DFT results

We ran Boltzmann equation in r²SCAN on AgCu<sub>2</sub>TaTe<sub>4</sub> (P-42m) (temperature: 300) and found that its directionally averaged lattice thermal conductivity κ<sub>L</sub> at 300 K from the r2SCAN phonon BTE is 3.40 W/(m K), its smallest principal value of the lattice thermal conductivity tensor at 300 K from the Boltzmann transport equation with r²SCAN is 2.48 W/(m K), its ratio of maximum to minimum directional lattice thermal conductivity at 300 K from the Boltzmann transport equation with the r2SCAN functional is 1.56, its r2SCAN BTE mode-averaged phonon linewidth normalized by frequency at 300 K is 1.55 % and its Wigner coherence term as a fraction of the total lattice thermal conductivity at 300 K (r2SCAN, Boltzmann transport) is 1.28 %. When TlNbSe<sub>3</sub> (P2<sub>1</sub>2<sub>1</sub>2<sub>1</sub>) (temperature: 300) is calculated with Boltzmann equation in r²SCAN+rVV10, the directionally averaged lattice thermal conductivity κ<sub>L</sub> at 300 K from the r2SCAN phonon BTE is 0.74 W/(m K), the smallest principal value of the lattice thermal conductivity tensor at 300 K from the Boltzmann transport equation with r²SCAN is 0.35 W/(m K), the ratio of maximum to minimum directional lattice thermal conductivity at 300 K from the Boltzmann transport equation with the r2SCAN functional is 4.27, the r2SCAN BTE mode-averaged phonon linewidth normalized by frequency at 300 K is 5.00 % and the Wigner coherence term as a fraction of the total lattice thermal conductivity at 300 K (r2SCAN, Boltzmann transport) is 18.00 %. When BeGaBO<sub>4</sub> (R3) (temperature: 300) is calculated with Boltzmann equation in r²SCAN, the directionally averaged lattice thermal conductivity κ<sub>L</sub> at 300 K from the r2SCAN phonon BTE is 21.53 W/(m K), the smallest principal value of the lattice thermal conductivity tensor at 300 K from the Boltzmann transport equation with r²SCAN is 18.33 W/(m K), the ratio of maximum to minimum directional lattice thermal conductivity at 300 K from the Boltzmann transport equation with the r2SCAN functional is 1.52, the r2SCAN BTE mode-averaged phonon linewidth normalized by frequency at 300 K is 0.59 % and the Wigner coherence term as a fraction of the total lattice thermal conductivity at 300 K (r2SCAN, Boltzmann transport) is 1.89 %. When Ru<sub>3</sub>IrSb<sub>9</sub>Te<sub>3</sub> (R3) (temperature: 300, grain: 50) is calculated with Boltzmann equation in r²SCAN, the directionally averaged lattice thermal conductivity κ<sub>L</sub> at 300 K from the r2SCAN phonon BTE is 12.24 W/(m K), the smallest principal value of the lattice thermal conductivity tensor at 300 K from the Boltzmann transport equation with r²SCAN is 12.04 W/(m K), the ratio of maximum to minimum directional lattice thermal conductivity at 300 K from the Boltzmann transport equation with the r2SCAN functional is 1.05, the r2SCAN BTE mode-averaged phonon linewidth normalized by frequency at 300 K is 0.25 %, the Wigner coherence term as a fraction of the total lattice thermal conductivity at 300 K (r2SCAN, Boltzmann transport) is 0.70 % and the direction-averaged κ<sub>L</sub> (r2SCAN, 300 K, 50 nm grains) is 3.6 W/(m K). We ran Boltzmann equation in r²SCAN+rVV10 on BeO (Pnma) (temperature: 300, grain: 20) and found that its directionally averaged lattice thermal conductivity κ<sub>L</sub> at 300 K from the r2SCAN phonon BTE is 137.13 W/(m K), its smallest principal value of the lattice thermal conductivity tensor at 300 K from the Boltzmann transport equation with r²SCAN is 87.14 W/(m K), its ratio of maximum to minimum directional lattice thermal conductivity at 300 K from the Boltzmann transport equation with the r2SCAN functional is 2.12, its r2SCAN BTE mode-averaged phonon linewidth normalized by frequency at 300 K is 0.50 %, its Wigner coherence term as a fraction of the total lattice thermal conductivity at 300 K (r2SCAN, Boltzmann transport) is 0.49 % and its average lattice thermal conductivity at 300 K for a grain size of 20 nm (r2SCAN+rVV10) is 26.5 W/(m K). When BeO (alpha, P63mc) is measured, the thermal conductivity is 2.72 W/(cm K), or 272 W/(m K) (300 K). When iridium diphosphide (IrP<sub>2</sub>) (P2<sub>1</sub>/c) (temperature: 300) is calculated with Boltzmann equation in r²SCAN, the directionally averaged lattice thermal conductivity κ<sub>L</sub> at 300 K from the r2SCAN phonon BTE is 51.18 W/(m K), the smallest principal value of the lattice thermal conductivity tensor at 300 K from the Boltzmann transport equation with r²SCAN is 46.23 W/(m K), the ratio of maximum to minimum directional lattice thermal conductivity at 300 K from the Boltzmann transport equation with the r2SCAN functional is 1.16, the mode-averaged phonon linewidth normalized by frequency at 300 K with the r2SCAN meta-GGA is 0.3 % and the Wigner coherence term as a fraction of the total lattice thermal conductivity at 300 K (r2SCAN, Boltzmann transport) is 0.19 %. When Sn<sub>2</sub>GeTa<sub>4</sub>O<sub>13</sub> (P1) (temperature: 300) is calculated with Boltzmann equation in r²SCAN, the directionally averaged lattice thermal conductivity κ<sub>L</sub> at 300 K from the r2SCAN phonon BTE is 2.30 W/(m K), the r2SCAN BTE mode-averaged phonon linewidth normalized by frequency at 300 K is 2.87 % and the Wigner coherence term as a fraction of the total lattice thermal conductivity at 300 K (r2SCAN, Boltzmann transport) is 17.83 %. We ran Boltzmann equation in r²SCAN on Sn2As5 (C2/m) (temperature: 300) and found that its directionally averaged lattice thermal conductivity κ<sub>L</sub> at 300 K from the r2SCAN phonon BTE is 7.61 W/(m K), its lattice thermal conductivity along the least conductive direction at 300 K (r2SCAN) is 2.16 W/(m K), its r2SCAN anisotropy ratio (max/min) of the lattice thermal conductivity κ<sub>L</sub> at 300 K is 7.9, its mode-averaged phonon linewidth normalized by frequency at 300 K with the r2SCAN meta-GGA is 0.6 % and its Wigner coherence term as a fraction of the total lattice thermal conductivity at 300 K (r2SCAN, Boltzmann transport) is 0.97 %. When CuGaSnTe<sub>4</sub> (I-4) (temperature: 300) is calculated with Boltzmann equation in r²SCAN, the directionally averaged lattice thermal conductivity κ<sub>L</sub> at 300 K from the r2SCAN phonon BTE is 4.09 W/(m K), the smallest principal value of the lattice thermal conductivity tensor at 300 K from the Boltzmann transport equation with r²SCAN is 3.95 W/(m K), the ratio of maximum to minimum directional lattice thermal conductivity at 300 K from the Boltzmann transport equation with the r2SCAN functional is 1.10, the r2SCAN BTE mode-averaged phonon linewidth normalized by frequency at 300 K is 1.59 % and the Wigner coherence term as a fraction of the total lattice thermal conductivity at 300 K (r2SCAN, Boltzmann transport) is 0.95 %. We ran Boltzmann equation in r²SCAN on Rb<sub>2</sub>Pt<sub>3</sub>S<sub>4</sub> (Fmmm) (temperature: 300) and found that its directionally averaged lattice thermal conductivity κ<sub>L</sub> at 300 K from the r2SCAN phonon BTE is 2.22 W/(m K), its smallest principal value of the lattice thermal conductivity tensor at 300 K from the Boltzmann transport equation with r²SCAN is 0.36 W/(m K), its ratio of maximum to minimum directional lattice thermal conductivity at 300 K from the Boltzmann transport equation with the r2SCAN functional is 9.78, its mode-averaged phonon linewidth normalized by frequency at 300 K with the r2SCAN meta-GGA is 2.0 % and its proportion of the phonon thermal conductivity due to interband tunnelling at 300 K in r2SCAN is 5.00 %. We ran Boltzmann equation in r²SCAN+rVV10 on KBeAlAs<sub>2</sub> (I-4m2) (temperature: 300) and found that its directionally averaged lattice thermal conductivity κ<sub>L</sub> at 300 K from the r2SCAN phonon BTE is 4.08 W/(m K), its lattice thermal conductivity along the least conductive direction at 300 K (dispersion-corrected r2SCAN) is 1.45 W/(m K), its r2SCAN+rVV10 anisotropy ratio (max/min) of the lattice thermal conductivity at 300 K is 3.7, its mean fractional phonon linewidth ⟨Γ/ω⟩ at T = 300 K from vdW-corrected r²SCAN is 2.6 % and its Wigner coherence term as a fraction of the total lattice thermal conductivity at 300 K (r2SCAN, Boltzmann transport) is 3.11 %. We ran Boltzmann equation in r²SCAN on zinc tin diphosphide (ZnSnP<sub>2</sub>) (P-4m2) (temperature: 300, grain: 20) and found that its directionally averaged lattice thermal conductivity κ<sub>L</sub> at 300 K from the r2SCAN phonon BTE is 48.24 W/(m K), its smallest principal value of the lattice thermal conductivity tensor at 300 K from the Boltzmann transport equation with r²SCAN is 44.86 W/(m K), its ratio of maximum to minimum directional lattice thermal conductivity at 300 K from the Boltzmann transport equation with the r2SCAN functional is 1.11, its r2SCAN BTE mode-averaged phonon linewidth normalized by frequency at 300 K is 0.36 %, its Wigner coherence term as a fraction of the total lattice thermal conductivity at 300 K (r2SCAN, Boltzmann transport) is 0.09 % and its direction-averaged κ<sub>L</sub> (r2SCAN, 300 K, 20 nm grains) is 5.3 W/(m K). Measurements on ZnSnP2 (I-42d) find a thermal conductivity of 4.2 W/(m K) (polycrystal, 300 K, flash thermal diffusivity).